crystal	space group	case	functional	remark	work function [eV]	experiment
Ti2CoCu	P21/m	(010) slab, thickness t = 6.0 Å	r²SCAN	-	3.45	-
NiSi2	Fm-3m	(111) surface, 9.3 Å film	LDA	-	4.66	NiSi2 (Fm-3m): work function = 5.03 eV
CoAl	C2/m	(010) slab, thickness t = 7.7 Å	PBE	-	4.65	-
FeCo2Ni2	I4/mmm	(110) slab, thickness t = 7.0 Å	PBE	-	4.61	-
Sr	-	slab model of the (10-10) surface, ca. 7 Å thick, outermost strontium exchanged for barium	vdW-DF2	-	0.89	-
SiC	R3m	(11-20) slab, thickness t = 4.6 Å	HSE06	doubtful: the step to a band edge, which was taken from another method's bands, may not hold here	5.01	SiC (phase not stated): work function = 3.5 eV (thermionic emission)
L10 FeNi	P4/mmm	(110) slab, thickness t = 3.5 Å	r²SCAN	-	4.60	-
α-Pt2Si	-	(101) slab, thickness t = 9.9 Å	r²SCAN	-	4.97	Pt2Si (I4/mmm): work function = 5.6 eV (approximate mid-value of reported values)
SnZnSe2	R3m	isolated sheet, 4L	revPBE+D3(BJ)	doubtful	3.86	-
ZrTi2N2O	I4mm	(110) slab, thickness t = 8.7 Å	PBE+U	-	2.18	-
Fe3PtPdNi	Amm2	(010) slab, thickness t = 3.7 Å	PBEsol	-	4.82	-
NbWSi4	-	slab model of the (100) surface, thickness ≈ 8 Å, indexed as {001} in the underlying tetragonal cell, Ge substituted for the outermost Si	PBEsol	-	4.41	-
ZrSb	-	(001) film, about 8 Å thick, with As for the outermost Sb	r²SCAN	-	3.73	-
TiPtSiGe	Pmn21	(100) slab, thickness t = 7.2 Å	PBEsol	-	4.49	-
PdSe2	Pa-3	(001) surface, 6.3 Å film	PBE	-	5.11	PdSe2 (puckered pentagonal layered, Pbca): work function = 4.88 eV (film, 20 layers, Kelvin probe force microscopy)
LaY	P63/mmc	(10-10) slab, thickness t = 12.7 Å	PBE	-	3.16	-